{"formula": "tetragonal Zn3Mg2Te5", "sg": "I-4m2, tetragonal", "xc": "MACE-MPA-0 (machine-learned potential)", "volume per atom [Å³ per atom]": 31.7}
{"formula": "tetragonal CdRb2F4", "sg": "I4/mmm, tetragonal", "case": "+0.8% biaxial strain in the (001) plane", "xc": "r²SCAN", "static dielectric constant κ": 11.9}
{"formula": "monoclinic RhBa4AsBrCl", "sg": "P2/m, monoclinic", "case": "+2% uniaxial strain along [010]", "xc": "r²SCAN", "theoretical E_g (direct) [eV]": 1.278}
{"formula": "tetragonal Ga2La3", "sg": "I4/mmm, tetragonal", "case": "on the lattice of La3Cd2", "xc": "r²SCAN", "minimum optical phonon frequency ω_min at the Γ point (imaginary modes negative) [cm-1]": 45.25}
{"formula": "rhombohedral Al2AuBa2", "sg": "R-3m, rhombohedral", "xc": "optB88-vdW", "volume per atom [Å³ per atom]": 35.0}
{"formula": "BaCaBO3F", "sg": "P-6", "xc": "GGA-PBEsol", "elastic stiffness constant C13 [GPa]": 47.41, "elastic stiffness constant C33 [GPa]": 181.6, "elastic stiffness constant C44 [GPa]": 29.33, "Voigt-Reuss-Hill Poisson ratio ν_VRH": 0.322, "polycrystalline P-wave velocity [km s⁻¹]": 5.369, "polycrystalline shear wave velocity [km s⁻¹]": 2.750}
{"formula": "Zn3Ga2Se6", "sg": "R3", "xc": "HSE", "theoretical band gap [eV]": 2.26}
{"formula": "rhombohedral AlRu2Mn", "sg": "R-3m, rhombohedral", "xc": "HSE", "volume per atom [Å³ per atom]": 13.3}
{"formula": "hexagonal Sn2Al3RhSc3", "sg": "P-62m, hexagonal", "xc": "PET-OMat-S (machine-learned potential)", "bulk elastic modulus [GPa]": 85}
{"formula": "trigonal Ca3N2", "sg": "P-3m1, trigonal", "case": "-2.4% biaxial strain in the (10-10) plane", "xc": "GGA-PBEsol", "remark": "without LO-TO splitting", "ω_max(Γ) [cm-1]": 421}
{"formula": "ScGe", "sg": "Cmcm", "xc": "HSEsol", "minimum optical phonon frequency ω_min at the Γ point (imaginary modes negative) [cm-1]": 120.0}
{"formula": "KInSe2", "sg": "P-3m1", "xc": "HSE", "theoretical E_g (direct) [eV]": 2.209, "measured": "KInSe2 (C2/c): band gap 2.71 eV (film, UV/visible spectroscopy)"}